Calculated properties

Al5 Co1 Cu3 (P2/m), P = 2 GPa by EAM (force field) → average volume per atom 16 Å^3/atom
MnBr2, sheet, on the lattice of FeBr2 by PBE → electron affinity χ 4.5 eV
Br1 F3 (Cmc21), +1% uniaxial strain parallel to [001] by HSE06@PBE → calculated energy gap 3.9 eV
Al2 Rh1 Ti1 (I4/mmm) by PBE → average volume per atom 15 Å^3/atom
Si7C4Ge3 (R3m), at 3 GPa by GFN1-xTB (tight binding) → DOS near EF (about ±0.4 eV) 0.222 states/eV per atom
BiVTe4 (P-6m2) by PBE+D3(BJ) → total magnetic moment per atom 0.1 μ_B/atom
Al2 As2 Ga1 N1 (P3m1) by PET-MAD-S 1.6 (machine-learned potential) → modulus of rigidity (Hill average) 41.51 GPa, aggregate Young's modulus Y (VRH) 107.9 GPa, elastic constant C11 135.9 GPa, elastic constant C12 68.19 GPa, elastic constant C13 50.18 GPa, elastic constant C33 207.8 GPa
Heusler MnFe2Si by PBE → DOS near EF (about ±0.2 eV) 0.997 states/eV per atom, Fermi velocity averaged over the Fermi surface 1.341 10⁵ m/s, spin polarization near the Fermi level 98.14 %, highest spin moment of any atom 2.337 Bohr magnetons
B1 Ga1 N2 (Pmm2) by r2SCAN+rVV10 → a 2.776 Å, b lattice parameter 6.334 Å, lattice constant c 5.060 Å, density ρ 4.053 g/cc, avg. NN distance rNN 1.541 Å, shortest N–neighbor distance in the first coordination shell 1.405 Å
I1 Sb1 Se1 (Pnma) by PBE+D3(BJ) → a 8.629 Å, b lattice parameter 4.109 Å, lattice constant c 10.39 Å, density ρ 5.905 g/cc, avg. NN distance rNN 2.819 Å, shortest Sb–neighbor distance in the first coordination shell 2.652 Å [experiment: a = 8.708, b = 4.131, c = 10.422 Å (on the paper's own axes), density 5.8 g/cm³ (single crystal)]
Au2 In3 Ni1 (P3m1) by PBE (remark: doubtful: it includes the strain energy of another functional's geometry) → heat of formation 0.0 eV per atom
BaSrZrHfO6 (Pmmm), at 10 GPa by PBEsol → a 4.069 Å, b lattice parameter 5.757 Å, lattice constant c 5.762 Å, density ρ 7.266 g/cc, avg. NN distance rNN 2.197 Å, shortest Sr–neighbor distance in the first coordination shell 2.858 Å
beta-Ga2O3 by PBEsol → heat of formation -2.0 eV per atom [experiment: formation enthalpy -1100 kJ/mol (298 K)]
Tl3SbCl6 (Fm-3m), at 6 GPa by PBE → a 10.57 Å, density ρ 5.322 g/cc, avg. NN distance rNN 2.810 Å
RbScCuN2 (P-4m2) by r2SCAN → total magnetic moment per atom 0.2 μ_B/atom
Sn1 Te4 Zr1, sheet by PBEsol → avg. NN distance rNN 2.887 Å, distance between the outermost atomic planes 3.569 Å, a 3.901 Å, b lattice parameter 7.118 Å, average Te-site bond length (3 nearest neighbors) 2.916 Å
C1 Ge2 Si1 (P-6m2) by LDA → Fermi velocity averaged over the Fermi surface 3.961 10⁵ m/s
Al2 In1 N5 Y2 (R3m) by PBE → calculated Eg (direct) 1.314 eV
Ag1 Ga1 S2 (I-42d), keeping the AgGaSe2 lattice by r2SCAN → avg. NN distance rNN 2.457 Å, average S-site bond length (4 nearest neighbors) 2.542 Å
C5 Cr1 Nb2 Zr2 (R-3m) by PBE (remark: doubtful) → DOS near EF (about ±0.2 eV) 0.596 states/eV per atom
Mo4Te7S (Cm), +1.5% biaxial strain in the (001) plane by rev-vdW-DF2 → average volume per atom 25 Å^3/atom
Cl3 Cu1 Li2 (P-3m1) by PBEsol → average volume per atom 16 Å^3/atom
Co1 Fe2 Ni1 (I4/mmm) by r2SCAN → total magnetic moment per atom 1.9 μ_B/atom
K4 P2 Zn1 (R-3m), -0.5% (0001) biaxial strain by PBE → ΔE vs. the undeformed cell 0.201 meV/atom, mean biaxial stress (tension positive) -0.249 GPa